Within r2SCAN meta-GGA, Fe3Ni3P2 (C2) is found to have a cell volume per atom of 11.1 Å³/atom.

Within r2SCAN meta-GGA, ThSe (Pm-3m) is found to have a cell volume per atom of 24.6 Å³/atom. When ThSe (Fm-3m) is measured, the volume is 25.19 Å³/atom (diffraction).